First-principles data

ScMoGa2 in Pmm2, biaxially strained by +2% in the (001) plane by GGA-PBEsol -> volume per atom 17.1 A^3/atom
silicon dioxide in P3221, P = 9 GPa by PET-OMAD-S (machine-learned potential) -> volume per atom 10.8 A^3/atom [expt.: SiO2 (P3221) at ambient pressure: volume 12.55 Å³/atom (diffraction)]
HfSnO4 in Cmmm, biaxially strained by +0.8% in the (100) plane by AM05 -> volume per atom 12.7 A^3/atom
Ba3Al2Si2 in Immm by r²SCAN -> volume per atom 31.6 A^3/atom [expt.: volume 29.86 Å³/atom (diffraction)]
W2MoReS8 in Pmm2, +0.75% uniaxial strain along [100] by GFN1-xTB (tight binding) (remark: doubtful: it relaxed to a cell whose proportions differ from the given one's by over 8%) -> volume per atom 17.3 A^3/atom
Ta3W3N4 in P4mm, uniaxially strained by +0.75% along [001] by GGA-PBEsol -> volume per atom 11.5 A^3/atom
alpha-gallia, biaxially strained by -1.2% in the (0001) plane by r²SCAN -> volume per atom 9.5 A^3/atom [expt.: unstrained Ga2O3 (C2/m): volume 10.44 Å³/atom (273 K, diffraction)]
MgCd2S3 in P63mc, biaxially strained by +2% in the (10-10) plane by PET-MAD-S 1.6 (machine-learned potential) -> volume per atom 24.9 A^3/atom
ZrWO5 in Pmn21, biaxially strained by +3.6% in the (010) plane by GGA-PBEsol (remark: doubtful: the cell's symmetry or starting geometry may have kept it from a lower structure) -> volume per atom 15.0 A^3/atom
B20 manganese monosilicide in P213, biaxially strained by -0.8% in the (001) plane by GGA-PBEsol -> volume per atom 11.1 A^3/atom [expt.: unstrained MnSi (P213): volume 11.84 Å³/atom (diffraction)]
ordered MoSi0.5Ge1.5 in Pm, P = 15 GPa by CHGNet 0.3.0 (machine-learned potential) -> volume per atom 14.4 A^3/atom
ordered Ga0.5Al0.5P in R3m, R3m-ordered, unlike-pair fraction 38% by GGA-PBE -> volume per atom 20.9 A^3/atom
ordered W0.5Mo0.5O3 in P4/mmm, P = 7.5 GPa by GGA-PBE -> volume per atom 13.5 A^3/atom
NdFeNi4 in P-6m2, P = 12 GPa by GGA-PBEsol -> volume per atom 12.5 A^3/atom
NbAs in I41md by r²SCAN -> volume per atom 17.6 A^3/atom [expt.: volume 17.39 Å³/atom (diffraction)]
zirconium orthosilicate in R-3m, P = 6 GPa by PET-OMat-S (machine-learned potential) -> volume per atom 21.5 A^3/atom [expt.: ZrSiO4 (I41/amd) at ambient pressure: volume 10.95 Å³/atom (diffraction)]